Au$_{5}$AgSi (P4/mmm)
functional: PBEsol
V/N: 17.1 A^3/atom

barium metatitanate (BaTiO$_{3}$) (Amm2)
functional: PBEsol
V/N: 12.7 A^3/atom
observed: volume 12.87 Å³/atom (diffraction)

Y$_{2}$Rh$_{4}$GaB$_{3}$C$_{2}$ (Amm2)
functional: PET-MAD-S 1.6 (machine-learned potential)
V/N: 13.4 A^3/atom

Y$_{6}$AlSn (P4/mmm)
functional: optB88-vdW
V/N: 27.2 A^3/atom

Pt$_{7}$Ga (Fm$\bar{3}$m)
functional: GFN1-xTB (tight binding)
V/N: 16.5 A^3/atom

Ba$_{2}$NCl (R$\bar{3}$m)
functional: r2SCAN
V/N: 27.8 A^3/atom

Fr$_{2}$Ga$_{2}$Sb$_{2}$O (C2/m)
functional: r2SCAN+D3(BJ)
V/N: 31.3 A^3/atom

TlIO3 (R3m)
functional: PET-OMat-S (machine-learned potential)
V/N: 19.8 A^3/atom